DFT results

When Se6Sn2Ta (C2/m) is calculated with rVV10, the formation energy is -0.42 eV per atom.

When GePtSc (Pnma) is calculated with r2SCAN meta-GGA, the lattice constant a is 6.645 Å, the lattice constant b is 4.220 Å, the lattice constant c is 7.428 Å, the density is 9.971 g/cm³, the mean distance to the nearest neighbour is 2.617 Å and the shortest distance between two atoms is 2.483 Å. In experiments on GePtSc (Pnma), a = 6.589 Å (Guinier powder X-ray diffraction, on the paper's own axes).

We ran HSE06 hybrid DFT on Ru incorporated on the Hf sublattice (RuHf) (6-fold site) in Ge2Hf3 (P4/mbm) (1 out of 18) and found that its substitution energy is 1.58 eV.

We ran r2SCAN meta-GGA on InNiO3(1 0 0) surface (Pnma) (10.6 Å thick layer) and found that its density of states within about 0.2 eV of the Fermi level is 0.163 states/eV per atom and its spin polarisation near the Fermi level is 98.34 %.

We ran r2SCAN meta-GGA on a neutral Pt vacancy (6-fold site) in Sr3Pt7Au2 (C2/m) (36-atom cell, from the pure elements) and found that its formation energy is 1.94 eV.

When the (11-20) surface of Co3Ag2Cu2 (R3m) (3.9 Å film) is calculated with DFT (PBEsol), the density of states within about 0.2 eV of the Fermi level is 0.742 states/eV per atom, the spin polarisation near the Fermi level is -61.75 % and the largest spin moment on one atom is 1.917 μB.

When P incorporated on the S sublattice (PS) in PdS (P-3m1) (+2% biaxial strain in the (0001) plane, 1/18 doping) is calculated with DFT (PBEsol), the lattice constant a is 3.658 Å, the lattice constant c is 5.539 Å, the mean distance from the doped site to its 6 nearest neighbours is 2.333 Å and the change in volume per atom is 0.075 %.

When Co4Hf2Si4Zr (Immm) is calculated with DFT (PBEsol), the density of states within about 0.4 eV of the Fermi level is 0.665 states/eV per atom.

When the (100) surface of Cs2MoOCl5 (I4mm) (7.2 Å film) is calculated with DFT-LDA (remark: doubtful: it includes the strain energy of another functional's geometry), the surface energy is 0.16 J/m².

We ran DFT (PBEsol) on a neutral Nb-on-Sn antisite (NbSn) (site 1 of 2) in a sheet of NbS8Sn3 (calculated in a cell of 36 atoms) and found that its density of states within about 0.4 eV of the Fermi level is 0.209 states/eV per atom.

We ran SCAN+rVV10 on CrErO3(1 0 0) surface (Pnma) (5.5 Å thick layer) and found that its largest spin moment on one atom is 3.059 μB.

We ran HSE06 hybrid DFT on Ge5S3Se3 (Cm) (remark: doubtful: it includes the strain energy of another functional's geometry) and found that its formation energy is -0.11 eV per atom.

When CaI6Mn2 (P-31m) is calculated with r2SCAN+rVV10, the lattice constant a is 7.334 Å and the lattice constant c is 6.928 Å.

When I incorporated on the Te sublattice (ITe) (4-fold site) in AlCsTe2 (C2) (1 out of 16) is calculated with PBEsol+D3, the net spin moment of the cell is 1 μB and the largest spin moment on one atom is 0.181 μB.

We ran HSE06 hybrid DFT on Ti2Nb2Mo2CoCu (P-4m2) and found that its density of states within about 0.4 eV of the Fermi level is 0.559 states/eV per atom, its spin polarisation near the Fermi level is 16.42 % and its largest spin moment on one atom is 1.735 μB.

We ran PET-MAD-S 1.6 (machine-learned potential) on TiZn3Zr2 (P4/mmm) and found that its elastic constant C44 is 52.76 GPa, its Poisson's ratio (Hill average) is 0.384, its longitudinal speed of sound in a polycrystal is 4.625 km/s, its transverse speed of sound in a polycrystal is 2.007 km/s and its elastic Debye temperature is 261.0 K.

We ran WC on Ca4Ge4InSn (P4/m) (remark: doubtful: it includes the strain energy of another functional's geometry) and found that its formation energy is -0.60 eV per atom.

When CuMgP (P63mc) is calculated with vdW-DF2 (remark: doubtful: it includes the strain energy of another functional's geometry), the formation energy is -0.32 eV per atom.

We ran r2SCAN meta-GGA on InPdSr(10-10) surface (P-62m) (19.6 Å thick layer) and found that its work function is 2.52 eV.

We ran HSE12s on KNaSe2Zn(0 0 1) surface (C2/c) (10.8 Å thick layer) and found that its electron affinity is 2.36 eV.

When Co incorporated on the Cd sublattice (CoCd) in wurtzite-stannite CdCu2S4Si (1 out of 4) is calculated with r2SCAN meta-GGA, the substitution energy is 0.71 eV.

When MoSe8TiW2 (Cm) is calculated with rVV10, the density of states within about 0.4 eV of the Fermi level is 0.369 states/eV per atom.

We ran PET-OMAD-S (machine-learned potential) on Ge incorporated on the Ga sublattice (GeGa) in Ga2Hf6Ru (P-62m) (1 out of 6) and found that its substitution energy is -0.63 eV.

We ran DFT-LDA on Li substituting for Al in Ti2AlN (P63/mmc) (1 in 8) and found that its density of states within about 0.4 eV of the Fermi level is 0.517 states/eV per atom.

When Pt6TeSe5 (R32) is calculated with DFT (PBEsol), the formation energy is -0.09 eV per atom.

When an atomically thin sheet of MnO4Pd (C2/m) (2 ML) is calculated with HISS (remark: not the ground state), the ionization energy is 9.93 eV.

When B8LaUW2 (Amm2) is calculated with r2SCAN meta-GGA (remark: doubtful), the volume is 11.1 Å³ per atom.

We ran r2SCAN meta-GGA on Al2Fe3Si(10-10) surface (P63/mmc) (8.3 Å thick layer) and found that its density of states within about 0.2 eV of the Fermi level is 0.469 states/eV per atom, its spin polarisation near the Fermi level is -41.39 % and its largest spin moment on one atom is 2.633 μB.

When ordered Bi2S0.5Se0.5Te2 (Cm) is calculated with r2SCAN+D3(BJ), the volume is 32.2 Å³ per atom.

When As substituting for P (next to 6 Rh and 3 Ti) in TiRhP (P31m) (1 in 9) is calculated with HSE06 hybrid DFT, the substitution energy is 0.81 eV.

When the (11-20) surface of Mn2IrN (P-6m2) (11.9 Å film) is calculated with r2SCAN meta-GGA (remark: doubtful: the cells may be in different spin or electronic states, so their differences needn't come from the stated change), the mean distance to the nearest neighbour is 2.128 Å, the distance between the film's outermost nuclei is 11.38 Å and the shortest distance between two atoms is 1.968 Å.

When orthorhombic perovskite MgTiO3 (Pnma) is calculated with rigid-ion Morse (force field), the volume is 10.1 Å³ per atom. When MgTiO3 (R-3) is measured, the volume is 10.25 Å³/atom (diffraction).